Computed values

ZnHg3SeTe3 (P4/mmm, tetragonal) by PET-OMat-S (machine-learned potential) → volume 27.0 Å³/atom
W2AgPt (Pmm2, orthorhombic) by PET-OMat-S (machine-learned potential) (remark: without LO-TO splitting) → highest zone-center phonon 201 cm-1
Mg2Co2OF6 (Fd-3m, cubic) by PBE+U → magnetic moment 0.00 μB/atom
pilsenite (Bi4Te3) by GFN1-xTB (tight binding) → volume 31.4 Å³/atom [experimental value: volume 34.22 Å³/atom (diffraction)]
Hg6PSb (P-6m2) by PBE+D3(BJ) → volume 23.4 Å³/atom
SnPtS2Se2, two-dimensional crystal, +1% in-plane uniaxial strain perpendicular to the shortest lattice vector by rev-vdW-DF2 → electron effective mass 0.50 m_e
wurtzite indium(III) nitride, under biaxial strain of -2.25% in the (11-20) plane, other dimensions fixed by DFT-PBEsol (remark: without LO-TO splitting) → highest zone-center phonon 593 cm-1 [experimental value: InN (F-43m): highest zone-centre phonon 457 cm⁻¹ (film, Raman scattering)]
WMo3 (Cmmm), -4.5% uniaxial strain along [010] by DFT-r2SCAN (remark: without LO-TO splitting) → highest zone-center phonon 267 cm-1
Ba2HfZrO6 (P4/mmm), on the lattice of Pb2HfZrO6 by DFT-PBEsol → electron effective mass 0.47 m_e
Ca2InVO6 (P2_1/c, monoclinic) by CHGNet 0.3.0 (machine-learned potential) (remark: without LO-TO splitting) → highest zone-center phonon 664 cm-1
Mg2PCl (P-6m2, hexagonal) by PET-OMat-S (machine-learned potential) → volume 22.9 Å³/atom
HfZrTi2O8 (C2/m, monoclinic), (100) in-plane biaxial strain of -0.5% by DFT-PBEsol → volume 11.4 Å³/atom
WMoGeSi3 (Amm2, orthorhombic), (100) in-plane biaxial strain of -0.5% by DFT-PBEsol → lattice constant a 4.570 Å, lattice constant b 4.539 Å, lattice constant c 7.869 Å, density 8.885 g/cm³, mean distance to the nearest neighbour 2.596 Å, shortest distance from Si to its first shell of neighbours 2.571 Å
AlIn2GaO6 (P-6m2, hexagonal) by DFT-PBE → density 6.041 g/cm³, mean distance to the nearest neighbour 1.984 Å, lattice constant a 3.327 Å, lattice constant c 12.11 Å, mean distance from the Al site to its 5 nearest neighbours 1.908 Å
Au3CuSn4 (C2/m, monoclinic), (001) in-plane biaxial strain of -1% by DFT-r2SCAN → volume 21.7 Å³/atom
iron(II) selenide (FeSe) (P6_3mc, hexagonal) by r2SCAN+rVV10 (remark: doubtful: it includes the strain energy of another functional's geometry) → formation energy 0.20 eV/atom [experimental value: FeSe (P4/nmm): formation enthalpy -75.3 kJ/mol (298 K)]